{"compound": "Ru₂GaGe", "space_group": "P4/mmm", "method": "r2SCAN meta-GGA", "B_0 [GPa]": 227}
{"compound": "AlCrO₄", "space_group": "Cmmm", "method": "r2SCAN+U", "B_0 [GPa]": 221}
{"compound": "YFeSi2", "space_group": "P21/m", "method": "r2SCAN meta-GGA", "B_0 [GPa]": 114}
{"compound": "C₁₅H₁₆O₂S", "space_group": "P-1", "method": "r2SCAN+rVV10", "B_0 [GPa]": 12}
{"compound": "β-NaFeO2-type magnesium silicon nitride", "lab value": "bulk modulus = 184 GPa (powder)", "method": "r2SCAN meta-GGA", "B_0 [GPa]": 186}
{"compound": "Li5NbO5", "space_group": "C2/c", "method": "r2SCAN meta-GGA", "B_0 [GPa]": 82}
{"compound": "Hf₄ZnP", "space_group": "I422", "method": "r2SCAN meta-GGA", "B_0 [GPa]": 138}
{"compound": "Y₂TaNbGe₂", "space_group": "P-4m2", "method": "r2SCAN meta-GGA", "B_0 [GPa]": 110}
{"compound": "ScMnSi", "space_group": "P4/nmm", "method": "r2SCAN meta-GGA", "B_0 [GPa]": 94}
{"compound": "Sr₃In₂Ge", "space_group": "Cmcm", "method": "r2SCAN meta-GGA", "B_0 [GPa]": 33}
{"compound": "CaRu₄Sn₆", "space_group": "I-42m", "method": "r2SCAN meta-GGA", "B_0 [GPa]": 121}
{"compound": "Sc4PtZnGa2", "space_group": "R-3m", "method": "r2SCAN meta-GGA", "B_0 [GPa]": 97}